According to PET-MAD-S 1.6 (machine-learned potential), CaTiMoO₆ in P312, no. 149 (+2% [0001] uniaxial strain, lateral dimensions fixed) has a strain energy of 1.695 meV/atom and an axial stress under uniaxial loading (tensile positive) of 2.098 GPa.
According to LDA, Ge₂SiN₄ in P2₁/m, no. 11 (-1.5% biaxial strain parallel to (001)) has a volume of 11.1 Å^3/atom.
At the PBEsol level, CoNiSi₄ in R3̄m, no. 166 (ε_[0001] = -2.4%, uniaxial) shows a DOS within ~0.4 eV of EF of 0.220 states/eV per atom.
At the GFN1-xTB (tight binding) level, In₂GaAlN₄ in Pc, no. 7 shows a volume of 14.7 Å^3/atom.
At the PBEsol level, HfNbSi₂C₄ in P3m1, no. 156 shows a calculated bandgap energy of 0.00 eV.
Experimentally, unstrained CrTe (NiAs type, P63/mmc) has an ordered moment of 2.45 μB (for Cr). According to LDA, NiAs-type CrTe (+2.4% biaxial strain parallel to (112̄0)) has a DOS within ~0.2 eV of EF of 0.614 states/eV per atom, a degree of spin polarisation around EF of 35.55 %, a largest on-site spin moment of 3.850 μ_B, a strain energy of 6.016 meV/atom and an average in-plane normal stress (+ tensile, − compressive) of 2.059 GPa.
At the HSE06 level, Sr2CuTeO6 in I4/m shows a calculated bandgap energy of 3.06 eV.
According to RPBE, CdHgTe2 in P-4m2 has a lowest zone-center optical phonon frequency (negative if imaginary) of 25.69 cm-1.
According to PBE, Ag2NiSn in Pmm2 (+4.5% biaxial strain in the (001) plane) has a volume of 17.8 Å^3/atom.
According to PBE, cuprite-type Ag₂O has a VRH shear modulus G of 1.61 GPa, a VRH-averaged elastic modulus E of 4.80 GPa, an elastic tensor component C11 of 73.54 GPa, an elastic tensor component C12 of 68.77 GPa, an elastic tensor component C44 of 1.24 GPa and a VRH Poisson's ratio of 0.489.
At the PBEsol level, TaNbP₂ in Imm2, no. 44 (ordering with Imm2 symmetry, 33% of pairs unlike) shows a volume of 15.5 Å^3/atom.
At the LDA (VWN) level, hcp Hf in P63/mmc shows a DOS within ~0.2 eV of EF of 0.829 states/eV per atom, a ⟨vF⟩ of 3.817 10⁵ m/s, a directionally averaged bare plasma frequency of 4.233 eV, an intraband plasma frequency ωp (E ∥ ab) of 4.154 eV, a bare c-axis plasma frequency ωp,c of 4.387 eV and an orientation-averaged ρλ product of 13.64 10⁻¹⁶ Ω m².
Measurements on PbO2 (P42/mnm) find a volume of 13.88 Å³/atom (diffraction). At the r2SCAN level, rutile PbO₂ shows a volume of 14.2 Å^3/atom.
According to PET-OMat-S (machine-learned potential), Fe₃Co₁₀Pt in P3m1, no. 156 has a volume of 11.5 Å^3/atom.
As measured, SiO2 (P42/mnm) at ambient pressure has an optical gap of 8.75 eV (single crystal, 290 K, optical absorption threshold). According to PBEsol, SiO2 in Fd-3m (at 4.5 GPa) has a calculated lowest direct band-gap energy E_dir of 5.584 eV.
At the PBEsol level, Zn₃TeO₆ in R3, no. 146 shows a lattice parameter along the a axis of 5.204 Å, a c-axis lattice parameter of 13.79 Å, a D_calc of 6.463 g/cc, a mean nearest-neighbor separation of 1.969 Å, a min. Te–1NN distance of 1.941 Å and a longest center-to-vertex distance in the Te coordination polyhedron of 1.966 Å.
According to r2SCAN+D3(BJ), CdZn3S2Se2 in R3m (+2.4% biaxial strain in the (11-20) plane) has a calculated lowest direct band-gap energy E_dir of 1.545 eV.
At the PET-OMat-S (machine-learned potential) level, MnCoPI in P3m1, no. 156 shows an elastic tensor component C44 of 6.15 GPa, a VRH Poisson's ratio of 0.328, an isotropic aggregate VP of 3.007 km/s, a transverse acoustic velocity vT in polycrystalline form of 1.522 km/s and a Debye temperature from elastic constants of 193.8 K.
At the LDA level, PdNiGeSi in Pmc2₁, no. 26 (ε_[100] = -1.2%, uniaxial) shows a longest center-to-vertex distance in the Si coordination polyhedron of 2.415 Å and a mean transverse normal strain of 0.458 %.
According to PBEsol, CoAgCuAl in I-4m2 (+1% biaxial strain in the (001) plane) has a volume of 13.1 Å^3/atom.
At the PET-OMat-S (machine-learned potential) level, TaTi3Si4 in Pmmm shows an enthalpy of formation of -0.46 eV/atom.
According to PBEsol, Hf2TaNi2Si3 in Cm (-2.4% biaxial strain in the (001) plane) has a lattice parameter along the a axis of 9.353 Å, a cell length b of 3.688 Å, a c-axis lattice parameter of 12.99 Å, a D_calc of 10.96 g/cc, a mean nearest-neighbor separation of 2.385 Å and a min. Ta–1NN distance of 2.612 Å.
At the vdW-DF-cx level, NiCu₂Al in R3̄m, no. 166 shows a calculated bandgap energy of 0.00 eV.
According to PET-OMat-S (machine-learned potential), Pb₇S₄Se₃ in R3̄m, no. 166 (ε_[0001] = +1.5%, uniaxial) has a volume of 28.4 Å^3/atom.